GaAs (gallium monoarsenide) (#194) / HSE06 / calculated band gap: 0.0 eV [experiment: GaAs (zincblende, F-43m): band gap 1.42 eV (297 K, earlier measurement quoted from literature)]
alpha-quartz silicon(IV) oxide (#154), [1-100]–[0001] shear strain: +2.25% / HSE06 / mean distance to the nearest neighbour: 1.610 Å / shortest distance from O to its first shell of neighbours: 1.607 Å / longest distance from O to its first shell of neighbours: 1.615 Å
SnSi6C (#156), pressurized to 5 GPa / LDA / density of states within about 0.2 eV of the Fermi level: 0.191 states/eV per atom
CuIn2PSe2 (I-4m2) / r2SCAN / volume: 25 Å³ per atom
zinc-blende InP (F-43m) / GFN1-xTB (tight binding) / volume: 27 Å³ per atom [experiment: volume 25.27 Å³/atom (diffraction)]
ordered Cd0.75Hg0.25F2 (#6) / r2SCAN (remark: doubtful) / hole mass (harmonic mean over directions): 5.548 m_e
AlB2N3 (#36), under biaxial strain of +2% in the (001) plane / r2SCAN / energy relative to the unstrained cell: 12.39 meV/atom / mean in-plane stress, positive in tension: 13.75 GPa
Ir2HfAl (#225) / PBEsol / density of states within about 0.2 eV of the Fermi level: 0.893 states/eV per atom / mean Fermi velocity: 3.083 10⁵ m/s / Drude plasma energy (mean over directions): 4.749 eV / resistivity times mean free path, ρλ (mean over directions): 8.149 10⁻¹⁶ Ω m²